Q: What does AM05 give for ScCo3B2 in No. 191?
A: The volume is 9.9 Å³ per atom.
Experiment gives it a volume of 10.27 Å³/atom (diffraction).

Q: What does TM give for PbCaS2 in No. 166?
A: The hole mass (harmonic mean over directions) is 0.348 m_e.

Q: What does SevenNet-0 (machine-learned potential) give for BaCoIn3 in No. 221 (remark: without LO-TO splitting)?
A: The highest zone-center phonon frequency is 207 cm⁻¹.

Q: What does TPSS give for CuAlC4N4 in No. 215?
A: The volume is 20.2 Å³ per atom.

Task: estimate the optB88-vdW result for LuTe in P4/nmm.
Answer: volume 27.6 Å³ per atom
Experiment gives LuTe (Fm-3m) a volume of 26.48 Å³/atom (diffraction).

Task: estimate the PET-MAD-S 1.6 (machine-learned potential) result for RbIr2As2 in I4/mmm.
Answer: formation energy -0.55 eV per atom

Task: estimate the r²SCAN+SOC result for bismuth monotelluride (BiTe) in No. 225.
Answer: volume 34.9 Å³ per atom
Experimentally, it has a volume of 33.85 Å³/atom (diffraction).

Q: What does SG4 give for RbCaSbI6 in No. 149 (under biaxial strain of -0.75% in the (0001) plane)?
A: The energy relative to the unstrained cell is 0.251 meV/atom and the mean in-plane stress, positive in tension is -0.107 GPa.

Task: estimate the AM05 result for Ti3HfC3N in Amm2.
Answer: volume 10.3 Å³ per atom

Q: What does rVV10 give for YGaTe3 in Cmc21?
A: The bulk modulus is 27 GPa.

Q: What does sX-LDA give for CuIn2 in No. 140 (constrained to the AuIn2 lattice)?
A: The computed band gap is 0.00 eV.

Task: estimate the r2SCAN result for Ra2LaFeO6 in No. 225 (remark: not the ground state; without LO-TO splitting).
Answer: highest zone-center phonon frequency 679 cm⁻¹

Q: What does PBEsol give for SnSi3 in No. 59 (-4.5% uniaxial strain parallel to [010])?
A: The volume is 22.6 Å³ per atom.

Q: What does PBEsol give for A15 Zr3Sn in No. 223?
A: The density of states within about 0.2 eV of the Fermi level is 1.378 states/eV per atom, the shear modulus (Hill average) is 42.89 GPa, the Young's modulus (Hill average) is 114.1 GPa, the elastic constant C11 is 201.3 GPa, the elastic constant C12 is 66.84 GPa and the elastic constant C44 is 31.49 GPa.

Task: estimate the PBEsol+DMFT result for Fe3Mo3Ge2 in No. 155.
Answer: computed band gap 0.00 eV

Task: estimate the r²SCAN+D4 result for Al2TeSBr2 in P-1.
Answer: volume 30.0 Å³ per atom

Q: What does PBEsol give for CdHgZn2Te4 in No. 111 (remark: without LO-TO splitting)?
A: The highest zone-center phonon frequency is 172 cm⁻¹.

Task: estimate the r2SCAN result for VRuIr2O8 in No. 71 (remark: doubtful: the cell and its end members may not have kept one structure).
Answer: energy of mixing from RuIrO4 and VIrO4 in the Cmmm structure -0.479 meV/atom

Task: estimate the PBEsol+DMFT result for InGaAlVAs4 in No. 6 (uniaxially strained by +2.4% along [100], zero transverse strain).
Answer: largest lasting moment of a d shell in the paramagnet 2.233 μB and largest instantaneous moment of a d shell 2.590 μB

Q: What does HSE06 give for Sc2SbSe in No. 166?
A: The density of states within about 0.2 eV of the Fermi level is 0.385 states/eV per atom and the mean Fermi velocity is 6.046 10⁵ m/s.

Task: estimate the r2SCAN result for LaPbSbO6 in No. 149 (remark: doubtful).
Answer: hole mass (harmonic mean over directions) 3.445 m_e

Q: What does GFN1-xTB (tight binding) give for 2H-tungsten(IV) selenide (-1% uniaxial strain parallel to [0001])?
A: The volume is 18.7 Å³ per atom.
In experiments on unstrained WSe2 (P63/mmc), the volume is 20.15 Å³/atom (diffraction).

Task: estimate the AM05 result for Pb3Zr2SnO9 in No. 156.
Answer: hole mass (harmonic mean over directions) 1.011 m_e

Task: estimate the HSE12s result for orthorhombic silicon(IV) sulfide.
Answer: computed smallest direct gap 4.269 eV

Task: estimate the HSE03+SOC result for In3B2P2Sb3 in No. 160.
Answer: computed band gap 0.00 eV

Task: estimate the PBEsol result for Y3AgAl3Si2 in P-62m.
Answer: formation energy -0.66 eV per atom

Q: What does PBEsol give for AgZnVS2O2 in No. 5 (remark: doubtful)?
A: The static dielectric constant is 14.0.

Q: What does rVV10 give for Cu2SnBr6 in No. 148 (at p = 8 GPa) (remark: without LO-TO splitting)?
A: The highest zone-center phonon frequency is 208 cm⁻¹.

Q: What does HSE12s+SOC give for InNbO4 in P2/c?
A: The lowest optical phonon at the zone centre (negative if imaginary) is 124.5 cm⁻¹.

Task: estimate the PBEsol result for iridium(III) fluoride (IrF3) in No. 167.
Answer: bulk modulus 64 GPa

Q: What does PBEsol give for Al4GeSiO10 in Amm2?
A: The formation energy is -2.74 eV per atom.

Q: What does BEEF-vdW give for TaVCo6 in No. 65 (remark: doubtful)?
A: The net magnetic moment is 0.60 μB per atom.